According to r2SCAN, Pb<sub>6</sub>SiO<sub>8</sub> (space group P6<sub>3</sub>mc) (lattice parameters set to Sn<sub>6</sub>SiO<sub>8</sub> values) has a calculated band gap of 2.39 eV.
According to PBE, Hf<sub>3</sub>IrSi<sub>4</sub> (space group Pm) (lattice parameters set to Ti<sub>3</sub>IrSi<sub>4</sub> values) has a calculated band gap of 0.00 eV.
According to PBE0, HfTi2SiO8 (space group Pm) (+3% uniaxial strain along [010]) has a calculated band gap of 4.14 eV.
According to RPBE, PbHf<sub>3</sub>Se<sub>8</sub> (space group Cmmm) has a calculated band gap of 0.00 eV.
At the optB88-vdW level, HfZrC<sub>2</sub> (space group R-3m) (under +1.5% shear between [1-100] and [0001]) shows a calculated band gap of 0.00 eV.
At the PBE0@PBE level, Ge<sub>4</sub>SSe<sub>2</sub>Te (space group Pm) (-3% [010] uniaxial strain) shows a calculated band gap of 1.53 eV.
At the PBE level, MoNi4 (space group I4/m) (+1% biaxial strain in the (001) plane) shows a calculated band gap of 0.00 eV. In experiments on unstrained MoNi4 (I4/m), the band gap is 0 eV (metallic, no gap).
At the LDA level, In<sub>3</sub>ScAl<sub>2</sub>N<sub>6</sub> (space group P31m) shows a calculated band gap of 1.30 eV.
According to PBE, antiperovskite Cr<sub>3</sub>GaN ((001)-plane biaxial strain: -3.6%) has a calculated band gap of 0.00 eV.
At the PBE level, InB<sub>2</sub>N<sub>3</sub> (space group Cmc2<sub>1</sub>) ((100)-plane biaxial strain: +1.5%) shows a calculated band gap of 0.24 eV.
According to HSE06, Al<sub>4</sub>Se<sub>3</sub>S (space group P3m1) (+1% [11-20] uniaxial strain) has a calculated band gap of 1.70 eV.
According to HSEsol, cubic cadmium(II) selenide (space group F-43m) has a calculated band gap of 1.42 eV. In the lab, it shows a band gap of 1.7 eV (sphalerite, 300 K, direct).
At the HSE06 level, PbHfO3 (space group Pm-3m) (on the lattice of PbTiO3) shows a calculated band gap of 3.49 eV. When unstrained PbHfO3 (perovskite, Pbam) is measured, the band gap is 3.4 eV (optical measurement).
According to PBEsol, germanium(IV) sulfide-II has a calculated band gap of 2.33 eV. As measured, GeS2 (amorphous) has an optical gap of 3.07 eV.
According to PBE, Cu<sub>4</sub>In<sub>7</sub>Sn (space group P-43m) has a calculated band gap of 0.00 eV.
According to mBJ, Mg<sub>2</sub>CdZn<sub>2</sub>O<sub>5</sub> (space group R3m) (+3% [0001] uniaxial strain) has a calculated band gap of 1.88 eV.
According to LDA, Nb<sub>3</sub>V<sub>3</sub>GaGe (space group R3) has a calculated band gap of 0.00 eV.
According to GLLB-SC, PbGeSiN<sub>4</sub> (space group Pm) (lattice parameters set to SnGeSiN<sub>4</sub> values) has a calculated band gap of 1.65 eV.
According to HSE06@PBE, Ga2PAs (space group P-4m2) (-0.5% biaxial strain in the (100) plane) has a calculated band gap of 1.99 eV. As measured, unstrained Ga2PAs (alloy, F-43m) has a band gap of 2.0 eV (300 K).
At the r²SCAN0 level, B<sub>3</sub>PAsSb (space group P3m1) shows a calculated band gap of 1.88 eV.
According to PBE0@PBE, SnSi2O6 (space group C2) (+5.4% shear strain between [001] and [010]) has a calculated band gap of 5.95 eV.
At the HSE06@PBE level, GaAlO<sub>3</sub> (space group R3m) (-1% [1-100] uniaxial strain) shows a calculated band gap of 3.66 eV. In the lab, GaAlO3 (alloy, R-3c) shows a band gap of 6.45 eV (film, XPS energy-loss onset).
According to PBEsol0, LaCuOSe (space group P4/nmm) (-1% biaxial strain in the (110) plane) has a calculated band gap of 3.32 eV. Experimentally, unstrained LaCuOSe (P4/nmm) has a band gap of 2.8 eV (powder, diffuse reflectance absorption edge).
At the GW (G0W0 from PBE) level, WMo3Se8 (space group Pmm2) (+1.5% biaxial strain in the (010) plane) shows a calculated band gap of 1.19 eV.